First-principles data

Crystal	Space group	Case	measured	Method	Remark	Volume per atom [A^3/atom]
Cu2ZnSnS3Se	Cc	+1% biaxial strain in the (001) plane	-	SG4	-	20.4
PtPd3P	C2/m	-1% biaxial strain in the (001) plane	-	PET-MAD-S 1.6 (machine-learned potential)	-	15.0
AlB₂N₃	C2/m	-	-	r2SCAN+rVV10	-	10.3
Eu₂MgZnAl₆	C222	ε_biax = +3% in the (100) plane	-	DFT-HSE06	-	23.0
Nb₂MoCrN₄	P-6m2	-	-	DFT-r2SCAN	-	9.9
cubic perovskite CaTiO₃	-	-	CaTiO3 (Pnma): volume 11.17 Å³/atom (298 K, diffraction)	DFT-PBEsol	-	11.4
HfNb₂P	Cmcm	ε_biax = +1.5% in the (001) plane	-	DFT-PBEsol	-	17.3
HfV2N	P4/nmm	-	-	HSE12s+SOC	-	12.6
Cs2Cu2SnTe4	C222	-	-	DFT-PBEsol	-	32.8
Sr₂Mg₂ZnCu₃Si₄	Cm	-	-	WC	-	18.3
Pb₂ScBiO₆	Fm-3m	-	-	WC	-	14.0
CrMn₂Co	Fm-3m	ε_biax = +0.8% in the (110) plane	-	DFT (LDA)	doubtful	10.7
PbSiC2	Pmm2	at 0.5 GPa	-	r2SCAN+rVV10	-	15.5
Zn₂Cd₃S₃Te₂	R3m	-	-	DFT-PBEsol	-	25.9
Mo₅Ni₆Al	Immm	-	-	DFT-PBEsol	-	12.7
MgCd₂ZnSe₄	P-42m	-	-	DFT-HSE06	-	26.8
Heusler TiRu₂Ga	Fm-3m	-	-	PET-OMat-S (machine-learned potential)	-	14.2
Pt₃Pd₄	R3	-	-	DFT-HSE06	-	14.9
C14H9I	Pnma	at 3 GPa	C14H9I (Pnma) at ambient pressure: volume 11.48 Å³/atom (293 K, diffraction)	PET-OMAD-S+D3(BJ) (machine-learned potential)	doubtful: it relaxed to a cell whose proportions differ from the given one's by over 8%	9.1
La₃Ga₅SnO₁₄	P321	-	volume 13.19 Å³/atom (diffraction)	DFT-PBEsol	-	13.2
gamma-CuTi-type TiAg	-	-	TiAg (P4/mmm): volume 17.17 Å³/atom (diffraction)	DFT-HSE06	-	17.3
Ti₆RhPd	Pm-3	-	-	DFT-r2SCAN	-	15.8
Rh3PtCu3	R3m	-	-	DFT-PBEsol	-	13.0
HfTa₃V₄	P4/mmm	-	-	DFT-r2SCAN	-	16.2